| crystal | space group | system | theory | result | observed |
|---|---|---|---|---|---|
| AlMoO3 | R-3 | - | DFT-HSE06 | calculated band gap 3.0 eV | - |
| Li2BeSiO4 | C2221 | - | DFT-HSE06 | calculated least direct gap 7.69 eV | - |
| BaNi2V2O8 | R-3 | - | DFT-PBEsol | largest atomic moment 1.34 μB; magnetisation 0.00 T; lead of parallel spins over the best other order -127 meV per magnetic atom | ordered moment 1.55 μB (for Ni, at 8 K, by neutron diffraction, on a powder) |
| BOF | P63/m | - | r2SCAN+rVV10 | volume 9 Å³ per atom | - |
| AgBiS2 | R-3m | - | DFT-HSE06 | calculated band gap 1.1 eV | AgBiS2 (phase not stated): optical gap 0.9 eV (reflectivity) |
| K2NiAs2 | Cmcm | - | PBE0 | calculated band gap 2.1 eV | - |
| Pt5CuGa2 | I4/mmm | no spin | DFT-r2SCAN | formation energy -0.5 eV per atom | - |
| La2MgCoO6 | R-3 | - | r2SCAN+U | density 6.62 g/cm³; energy above competing phases -25 meV/atom | - |
| Ca2Pt | Pnma | - | DFT-r2SCAN | formation energy -0.8 eV per atom | - |
| LiAuF6 | R-3 | - | r2SCAN+rVV10 | bulk modulus 33 GPa | - |
| HeAlF3 | Pm-3m | - | DFT-HSE06 | calculated band gap 11.2 eV | - |
| Fr2NaSbCl6 | R-3m | - | HSEsol | calculated band gap 4.0 eV | - |